Simulation summary

Crystal	Symmetry	Functional	Remark	Energy of formation [eV/atom]	experiment
vacancy-ordered double perovskite cesium chlorostannate	-	rSCAN	-	-1.8	-
NaLiNb2O6	R3	revPBE	doubtful: it includes the strain energy of another functional's geometry	-2.5	-
Na2Li2Se3S	P3m1	PBE+D3(BJ)	doubtful: it includes the strain energy of another functional's geometry	-0.9	-
SiGeN2O	P21	MACE-MPA-0+D3(BJ) (machine-learned potential)	-	-1.2	-
ZrMoP2	P-6m2	PBE	doubtful: it includes the strain energy of another functional's geometry	-1.0	-
B2 TiRu	Pm-3m	PBE	-	-0.7	formation enthalpy = -154 kJ/mol (by calorimetry)
Na2TaNbO6	R3	PBEsol	-	-2.7	-
Sc2BiO4Cl	P4/mmm	PBE	-	-2.5	-
AlGa2N3	Imm2	SevenNet-l3i5 (machine-learned potential)	-	-0.8	-
antifluorite Rb2S	Fm-3m	PBE	-	-1.0	formation enthalpy = -83.2 kcal/mol (298 K)
B2CTe	P3m1	rev-vdW-DF2	-	0.8	-
orthorhombic platinum monosilicide	Pnma	r2SCAN	-	-0.7	formation enthalpy = -120 kJ/mol (298.15 K)